{"compound": "ordered Ba0.5Ca0.5Si2", "space_group": "P6/mmm, hexagonal", "system": "periodic 1/1 multilayer", "method": "DFT-PBEsol", "volume [Å³ per atom]": 22.1}
{"compound": "PbSnSb2O4Cl2", "space_group": "Amm2, orthorhombic", "method": "DFT (LDA)", "hole mass (harmonic mean over directions) [m_e]": 0.985}
{"compound": "Mo2RuPtSi2", "space_group": "Pmc21", "system": "1 + 1 superlattice", "method": "WC", "density of states within about 0.4 eV of the Fermi level [states/eV per atom]": 0.742}
{"compound": "HfZrSn2S8", "space_group": "P21/m", "system": "2 + 2 superlattice", "method": "HSE06+D3(BJ)", "median energy of the optical transitions [eV]": 6.034}
{"compound": "distrontium copper trioxide (Sr2CuO3)", "space_group": "Immm, orthorhombic", "method": "OFR2", "calculated band gap [eV]": 0.00, "experiment": "band gap 1.5 eV (single-chain cuprate)"}
{"compound": "Y4Ru2Zn2BC", "space_group": "P4/mmm", "system": "1 + 1 superlattice", "method": "MACE-MPA-0 (machine-learned potential)", "elastic constant C44 [GPa]": 21.76, "Poisson's ratio (Hill average)": 0.316, "longitudinal speed of sound in a polycrystal [km/s]": 4.859, "transverse speed of sound in a polycrystal [km/s]": 2.518, "elastic Debye temperature [K]": 309.7}
{"compound": "Cu2C2N2SeS", "space_group": "Pm", "system": "1 + 1 superlattice", "method": "hybrid DFT (HSE06)", "volume [Å³ per atom]": 19.2}
{"compound": "ZnRbAs", "space_group": "P63/mmc, hexagonal", "method": "DFT-PBEsol", "elastic constant C44 [GPa]": 14.85, "highest zone-centre vibration of the computed cell [cm⁻¹]": 236.1, "Poisson's ratio (Hill average)": 0.219, "longitudinal speed of sound in a polycrystal [km/s]": 3.812, "transverse speed of sound in a polycrystal [km/s]": 2.287, "elastic Debye temperature [K]": 248.7}
{"compound": "Mg2Zn2SSe3", "space_group": "Cm", "method": "DFT (r2SCAN)", "energy of formation [eV per atom]": -1.19}
{"compound": "Li2TaNbFe2Sn2", "space_group": "P-4m2", "system": "1 + 1 superlattice", "method": "DFT-PBEsol", "mean electron mass [electron masses]": 0.43}
{"compound": "ordered CrHf0.5Zr0.5TaC3", "space_group": "Pmn21, orthorhombic", "system": "periodic 2/2 multilayer", "method": "SevenNet-0 (machine-learned potential)", "remark": "not the ground state", "volume [Å³ per atom]": 11.1}
{"compound": "CuAu2", "space_group": "Cmcm, orthorhombic", "method": "DFT-PBEsol", "lattice constant a [Å]": 3.652, "density [g/cm³]": 16.61, "mean distance to the nearest neighbour [Å]": 2.668, "mean distance from Cu to its 12 nearest neighbours [Å]": 2.778}
{"compound": "WFeP2", "space_group": "P63/mmc, hexagonal", "method": "PBEsol+SOC", "density of states within about 0.4 eV of the Fermi level [states/eV per atom]": 0.700}
{"compound": "NiCoPt6Fe4", "space_group": "P4/mmm, tetragonal", "system": "periodic 1/1 multilayer", "method": "DFT-PBEsol", "energy of formation [eV per atom]": -0.16}
{"compound": "NbMoSe4", "space_group": "P3m1", "system": "3 + 3 superlattice", "method": "rev-vdW-DF2", "density of states within about 0.4 eV of the Fermi level [states/eV per atom]": 0.397}
{"compound": "Ta2CSeTe", "system": "two-dimensional (2D) nanosheet, 2L, parallel, top-layer Te over bottom-layer Ta", "method": "DFT (LDA)", "density of states within about 0.2 eV of the Fermi level [states/eV per atom]": 0.156, "binding energy of the two layers [J/m²]": 0.283}
{"compound": "Ni3PtCo2", "space_group": "Amm2, orthorhombic", "method": "DFT-PBEsol", "density of states within about 0.4 eV of the Fermi level [states/eV per atom]": 1.225, "spin polarisation near the Fermi level [%]": -64.79, "largest spin moment on one atom [μB]": 1.789}
{"compound": "ScCsO2", "space_group": "R-3m, rhombohedral", "method": "OFR2", "mean electron mass [electron masses]": 0.44}
{"compound": "Y4GePTe2", "space_group": "Cmmm", "method": "DFT (r2SCAN)", "volume [Å³ per atom]": 26.8}
{"compound": "AuCd-type PtNb", "method": "DFT-PBEsol", "volume [Å³ per atom]": 15.9}
{"compound": "Cu2LaCaSi2Ge2", "space_group": "Cm, monoclinic", "system": "periodic 2/2 multilayer", "method": "WC", "density of states within about 0.4 eV of the Fermi level [states/eV per atom]": 0.325}
{"compound": "Mn2Ca2SbAsH2", "space_group": "P4mm, tetragonal", "system": "periodic 1/1 multilayer", "method": "SCAN+rVV10", "remark": "not the ground state; doubtful: the cells may be in different spin or electronic states, so their differences needn't come from the stated change", "density of states within about 0.4 eV of the Fermi level [states/eV per atom]": 0.406, "spin polarisation near the Fermi level [%]": -10.85, "largest spin moment on one atom [μB]": 2.568}
{"compound": "PdHfSi", "space_group": "Pnma, orthorhombic", "method": "TPSS", "remark": "doubtful: it includes the strain energy of another functional's geometry", "energy of formation [eV per atom]": -0.99}
{"compound": "ordered CdS0.5Se0.25Te0.25", "space_group": "I-4, tetragonal", "method": "hybrid DFT (HSE06)", "median energy of the optical transitions [eV]": 6.118}